{"formula": "Ga2ZnSiSb4 (102) surface", "sg": "I-42m", "xc": "HSE06, as a correction to r2SCAN+rVV10", "ionisation energy by HSE06 [eV]": 4.83, "electron affinity by HSE06 at the most stable face [eV]": 3.83}
{"formula": "hafnium germanate (100) surface", "sg": "I41/amd", "case": "atoms: as cut, against: GaAs", "xc": "HSE06, as a correction to r2SCAN", "ionisation energy by HSE06 [eV]": 9.31, "electron affinity by HSE06 [eV]": 3.02}
{"formula": "CdAg2SiTe4 (102) surface", "sg": "I-42m", "xc": "HSE06, as a correction to r2SCAN+rVV10", "ionisation energy by HSE06 [eV]": 5.40, "electron affinity by HSE06 [eV]": 4.16}
{"formula": "double perovskite barium nickel tungstate (111) surface", "xc": "HSE06, as a correction to r2SCAN+rVV10", "remark": "about 1.4 eV more on a face of like energy", "ionisation energy by HSE06 [eV]": 5.53, "electron affinity by HSE06 at the most stable face [eV]": 1.04}
{"formula": "CsNaTe", "sg": "P4/nmm", "case": "(100) surface", "xc": "HSE06, as a correction to r2SCAN+rVV10", "ionisation energy by HSE06 [eV]": 4.21, "electron affinity by HSE06 [eV]": 1.11}
{"formula": "cubic zinc selenide (110) surface", "measured": "ionisation energy = 6.82 eV ((110) face, photothreshold), electron affinity = 4.12 eV ((110) face, photoemission ionisation energy minus band gap)", "xc": "HSE06, as a correction to r2SCAN+rVV10", "ionisation energy by HSE06 [eV]": 6.28, "electron affinity by HSE06 [eV]": 3.81}
{"formula": "arsenic triselenide (010) surface", "sg": "P21/c", "xc": "HSE06, as a correction to r2SCAN+rVV10", "ionisation energy by HSE06 [eV]": 5.44, "electron affinity by HSE06 [eV]": 3.74}
{"formula": "zircon-type scandium vanadate (110) surface", "case": "against: InP", "xc": "HSE06, as a correction to r2SCAN+rVV10", "ionisation energy by HSE06 [eV]": 8.95, "electron affinity by HSE06 [eV]": 4.78}
{"formula": "Ruddlesden–Popper Sn2Ba3O7 (001) surface", "xc": "HSE06, as a correction to r2SCAN+rVV10", "ionisation energy by HSE06 [eV]": 4.77, "electron affinity by HSE06 at the most stable face [eV]": 1.15}
{"formula": "RbCdNO3Cl2 (10-12) surface", "sg": "P63/mmc", "xc": "HSE06, with the vacuum from r2SCAN+rVV10", "ionisation energy by HSE06 [eV]": 8.46, "electron affinity by HSE06 at the most stable face [eV]": 3.42}
{"formula": "CuYTe2 (100) surface", "sg": "P2/m", "xc": "HSE06, as a correction to r2SCAN+rVV10", "ionisation energy by HSE06 [eV]": 5.27, "electron affinity by HSE06 [eV]": 4.58}
{"formula": "sodium cobalt phosphate (110) surface", "sg": "Pnma", "xc": "HSE06, as a correction to r2SCAN+rVV10", "remark": "about 0.3 eV less on a face of like energy", "ionisation energy by HSE06 [eV]": 7.81, "electron affinity by HSE06 at the most stable face [eV]": 2.88}
{"formula": "Bi2Te2S (0001) surface", "sg": "R-3m", "xc": "HSE06, as a correction to r2SCAN+rVV10", "ionisation energy by HSE06 [eV]": 4.87, "electron affinity by HSE06 [eV]": 4.43}
{"formula": "K2Mg(CO3)2", "sg": "R-3m", "case": "(0001) surface", "xc": "HSE06, as a correction to r2SCAN+rVV10", "ionisation energy by HSE06 [eV]": 4.67, "electron affinity by HSE06 [eV]": -1.50}
{"formula": "Ga4GeSb2Te (102) surface", "sg": "I-4", "case": "against: water", "xc": "HSE06, as a correction to r2SCAN+rVV10", "ionisation energy by HSE06 [eV]": 4.81, "electron affinity by HSE06 [eV]": 3.75}
{"formula": "URb2Si4O12 (010) surface", "sg": "P-1", "xc": "HSE06, as a correction to r2SCAN+rVV10", "ionisation energy by HSE06 [eV]": 7.38, "electron affinity by HSE06 [eV]": 2.54}
{"formula": "Nb2ZrZnO8 (101) surface", "sg": "P2", "xc": "HSE06, as a correction to r2SCAN+rVV10", "remark": "a learned potential puts a cut that couldn't be used 0.21 J/m² lower", "ionisation energy by HSE06 [eV]": 8.49, "electron affinity by HSE06 at the most stable face [eV]": 3.64}
{"formula": "calcium orthotellurate (11-20) surface", "sg": "R-3", "xc": "HSE06, as a correction to r2SCAN+rVV10", "remark": "from the mean of two faces 0.8 eV apart; about 1.5 eV less on a face of like energy", "ionisation energy by HSE06 [eV]": 6.37, "electron affinity by HSE06 [eV]": 1.30}
{"formula": "aluminum tetraoxycarbide (100) surface", "sg": "Cmc21", "xc": "HSE06, as a correction to r2SCAN+rVV10", "ionisation energy by HSE06 [eV]": 7.25, "electron affinity by HSE06 [eV]": 2.06}
{"formula": "InMgCuTe3 (010) surface", "sg": "Cm", "xc": "HSE06, as a correction to r2SCAN+rVV10", "ionisation energy by HSE06 [eV]": 5.32, "electron affinity by HSE06 [eV]": 3.90}
{"formula": "half-Heusler HfNiSn", "sg": "F-43m", "case": "(111) surface", "xc": "HSE06, as a correction to r2SCAN+rVV10", "remark": "from the mean of two faces 0.8 eV apart; about 0.5 eV more on a face of like energy", "ionisation energy by HSE06 [eV]": 4.03, "electron affinity by HSE06 at the most stable face [eV]": 3.56}
{"formula": "Na2GeTeO6 (10-10) surface", "sg": "P-31c", "xc": "HSE06, as a correction to r2SCAN+rVV10", "ionisation energy by HSE06 [eV]": 7.88, "electron affinity by HSE06 [eV]": 2.69}
{"formula": "GaMgAgTe3 (010) surface", "sg": "Cm", "xc": "HSE06, as a correction to r2SCAN+rVV10", "ionisation energy by HSE06 [eV]": 5.19, "electron affinity by HSE06 at the most stable face [eV]": 4.05}
{"formula": "CdTbCsTe3 (010) surface", "sg": "Cmcm", "xc": "HSE06, as a correction to r2SCAN+rVV10", "remark": "4f levels left out", "ionisation energy by HSE06 [eV]": 3.05, "electron affinity by HSE06 at the most stable face [eV]": 1.02}
{"formula": "BeCd3Te4 (110) surface", "sg": "I-42m", "xc": "HSE06, as a correction to r2SCAN+rVV10", "ionisation energy by HSE06 [eV]": 5.68, "electron affinity by HSE06 at the most stable face [eV]": 3.47}
{"formula": "orthorhombic tin tungstate (010) surface", "xc": "HSE06, as a correction to r2SCAN+rVV10", "ionisation energy by HSE06 [eV]": 5.40, "electron affinity by HSE06 [eV]": 3.47}
{"formula": "yttrium chromite (121) surface", "sg": "Pnma", "xc": "HSE06, as a correction to r2SCAN+U+rVV10", "ionisation energy by HSE06 [eV]": 6.66, "electron affinity by HSE06 at the most stable face [eV]": 2.23}
{"formula": "GaCuTeS (110) surface", "sg": "I212121", "xc": "HSE06, as a correction to r2SCAN+rVV10", "ionisation energy by HSE06 [eV]": 5.45, "electron affinity by HSE06 [eV]": 4.10}
{"formula": "Al2BeSiN4 (110) surface", "sg": "I-42m", "xc": "HSE06, as a correction to r2SCAN+rVV10", "remark": "from the mean of two faces 1.3 eV apart", "ionisation energy by HSE06 [eV]": 7.18, "electron affinity by HSE06 at the most stable face [eV]": 2.49}
{"formula": "Cd4TeS3 (110) surface", "sg": "P-43m", "xc": "HSE06, as a correction to r2SCAN+rVV10", "ionisation energy by HSE06 [eV]": 6.26, "electron affinity by HSE06 at the most stable face [eV]": 4.57}
{"formula": "rock-salt potassium chloride (100) surface", "measured": "KCl (Fm-3m): ionisation energy = 8.72 eV (photoelectric threshold), electron affinity = 0.413 eV", "xc": "HSE06, as a correction to r2SCAN+rVV10", "ionisation energy by HSE06 [eV]": 7.19, "electron affinity by HSE06 [eV]": 0.58}
{"formula": "In2GeTe (110) surface", "sg": "I-42d", "xc": "HSE06, as a correction to r2SCAN+rVV10", "ionisation energy by HSE06 [eV]": 4.91, "electron affinity by HSE06 at the most stable face [eV]": 4.42}